Calculated properties

Task: estimate the TASK result for a tin atom occupying an antimony lattice site in monoclinic ordered ZnSiAs₁.₅Sb₀.₅ [C2, No. 5] (1 in 4) (remark: doubtful).
Answer: net spin moment of the cell 0.201 μB and largest spin moment on one atom 0.058 μB

Task: estimate the HSE06+D3(BJ) result for rhombohedral hafnium zirconium vanadium telluride (HfZrVTe₆) [R3, No. 146].
Answer: largest spin moment on one atom 1.887 μB

Task: estimate the LAK result for a neutral zinc monovacancy in rhombohedral magnesium zinc oxide (Mg₄Zn₃O₇) [R3, No. 146] (28-atom cell).
Answer: net spin moment of the cell 2 μB and largest spin moment on one atom 0.240 μB

Q: What does HSE06 give for a phosphorus atom occupying a sulfur lattice site in monoclinic Pb₆S₂Se₃Te [C2/m, No. 12] (12.5% P)?
A: The calculated widest gap near the Fermi level is 0.709 eV and the calculated gap between filled and empty levels is 0.000 eV.

Task: estimate the r2SCAN+D4 result for a phosphorus atom occupying a sulfur lattice site (site 4 of 6) in monoclinic cadmium sulfide (CdS) [Cm, No. 8] (1 in 24) (remark: doubtful: the moment doesn't fit the electron count, so bands are partly filled on this k-mesh).
Answer: calculated widest gap near the Fermi level 1.139 eV and calculated gap between filled and empty levels 0.000 eV
When undoped CdS (hexagonal (greenockite)) is measured, the band gap is 2.42 eV (direct).

Q: What does HSE12 give for Hf4N5 [I4/m]?
A: The density of states within about 0.4 eV of the Fermi level is 0.145 states/eV per atom.

Task: estimate the r2SCAN result for tetragonal ordered Ge₀.₈₇₅Si₀.₁₂₅ [P4̄m2, No. 115].
Answer: lattice constant a 3.993 Å and lattice constant c 11.25 Å

Q: What does HSE06 give for tetragonal YBa₂O₃F [P4/nmm, No. 129]?
A: The calculated band gap is 4.94 eV.

Task: estimate the PBEsol+D3(BJ) result for SrS2O6 [R3] (remark: doubtful: it includes the strain energy of another functional's geometry).
Answer: formation energy -1.90 eV per atom

Q: What does r2SCAN give for the rhombohedral Sc₂GeS (101̄0) surface [R3̄m, No. 166] (4.3 Å film)?
A: The surface energy is 1.19 J/m².

Task: estimate the PBEsol+DMFT result for hexagonal Mo₂CrCN₂ [P6̄m2, No. 187].
Answer: largest lasting moment of a d shell in the paramagnet 0.885 μB and largest instantaneous moment of a d shell 2.113 μB

Task: estimate the PBEsol+DMFT result for Fe substituting for Al in gamma′-Ni3Al [Pm-3m] (12.5% Fe).
Answer: largest lasting moment of a d shell in the paramagnet 2.609 μB and largest instantaneous moment of a d shell 2.827 μB

Q: What does HSEsol give for the triclinic ordered Zr₀.₅Ti₀.₅Si₂ (010) surface [P1̄, No. 2] (10.0 Å film)?
A: The calculated band gap is 0.00 eV.

Q: What does r2SCAN+rVV10 give for monoclinic Sn₃TaTe₅SSe₂ [Pm, No. 6]?
A: The density is 6.376 g/cm³, the mean distance to the nearest neighbour is 2.739 Å, the lattice constant a is 7.097 Å, the lattice constant b is 3.837 Å, the lattice constant c is 13.06 Å and the β of the conventional cell is 90.67 °.

Q: What does r2SCAN+rVV10 give for a (101̄1) slab of hexagonal CoIn intermetallic [P6/mmm, No. 191] (10.4 Å film)?
A: The work function is 4.10 eV.

Q: What does HSE06 give for tetragonal FeBi₂ intermetallic [I4/mcm, No. 140]?
A: The calculated band gap is 0.00 eV.

Task: estimate the PBEsol result for rhombohedral MgPt₃Ga₃ intermetallic [R3̄, No. 148].
Answer: density of states within about 0.4 eV of the Fermi level 0.264 states/eV per atom, shear modulus (Hill average) 56.47 GPa, Young's modulus (Hill average) 150.4 GPa, elastic constant C11 225.1 GPa, elastic constant C12 108.8 GPa and elastic constant C13 110.0 GPa

Q: What does HSE06 give for a gallium atom occupying a cobalt lattice site in monoclinic CoNi₃Al₄ intermetallic [C2/m, No. 12] (1 in 4)?
A: The density of states within about 0.4 eV of the Fermi level is 0.231 states/eV per atom, the spin polarisation near the Fermi level is -2.97 %, the net spin moment of the cell is 5.571 μB and the largest spin moment on one atom is 1.589 μB.

Task: estimate the EAM (force field) result for tetragonal MoFePtNi intermetallic [I4̄m2, No. 119] (remark: without LO-TO splitting).
Answer: highest zone-center phonon 248 cm⁻¹

Task: estimate the r2SCAN result for an indium atom occupying a tin lattice site in triclinic La₈CuSn₂ intermetallic [P1̄, No. 2] (1 in 6) (remark: doubtful: the result may have an error that comes from the set-up or the analysis).
Answer: mean distance from the doped site to its 11 nearest neighbours 3.535 Å

Task: estimate the HSE06 result for a neutral indium-on-scandium antisite defect (site 2 of 2) in tetragonal ordered YSc₂.₅In₀.₅N₄ [P4/mmm, No. 123] (32-atom cell).
Answer: calculated widest gap near the Fermi level 1.496 eV and calculated gap between filled and empty levels 1.496 eV

Task: estimate the PBEsol result for rhombohedral Ru₂Rh₂Co₃ intermetallic [R3m, No. 160].
Answer: magnetic moment 0.79 μB per atom

Task: estimate the HSE06 result for the hexagonal AlNb₄GeC₂ (112̄0) surface [P6̄m2, No. 187] (7.9 Å film).
Answer: work function 3.76 eV

Task: estimate the PBEsol result for tetragonal tin selenide (SnSe) [I4/mmm, No. 139].
Answer: volume 27.8 Å³ per atom
Measurements on SnSe (Fm-3m) find a volume of 27.27 Å³/atom (diffraction).

Task: estimate the LDA result for tetragonal IrRh₄ intermetallic [I4/m, No. 87] (remark: doubtful: it includes the strain energy of another functional's geometry).
Answer: formation energy 0.00 eV per atom

Task: estimate the PET-OMat-S (machine-learned potential) result for a neutral scandium monovacancy in rhombohedral ScPt₃Ga₃ intermetallic [R3̄, No. 148] (28-atom cell, from the pure elements).
Answer: formation energy 3.04 eV

Q: What does PBEsol give for a silicon atom occupying a gallium lattice site in monoclinic ordered In₀.₆Ga₀.₄P₀.₄Sb₀.₆ [C2, No. 5] (1 in 6) (remark: doubtful)?
A: The substitution energy is 1.16 eV.

Task: estimate the PET-OMat-S (machine-learned potential) result for S substituting for Cl in NaCl [Immm] (under +0.75% of biaxial strain in the (110) plane, 1 in 16).
Answer: substitution energy 3.37 eV

Q: What does PBEsol give for a neutral yttrium monovacancy in trigonal In₃AgAuPdY₃ [P3, No. 143] (27-atom cell) (remark: doubtful)?
A: The density of states within about 0.4 eV of the Fermi level is 0.525 states/eV per atom.

Task: estimate the PET-OMat-S (machine-learned potential) result for the CsCl-type AlPt (110) surface (4.3 Å film).
Answer: surface energy 1.07 J/m²

Q: What does HISS give for a (101̄0) slab of trigonal strontium magnesium sulfide (Sr₂MgS₃) [P3̄m1, No. 164] (7.0 Å film)?
A: The ionization energy is 5.69 eV.

Q: What does r2SCAN+SOC give for a (010) slab of monoclinic Sr₂Pt₂In intermetallic [C2/c, No. 15] (5.9 Å film) (remark: doubtful: it includes the strain energy of another functional's geometry)?
A: The surface energy is 0.98 J/m².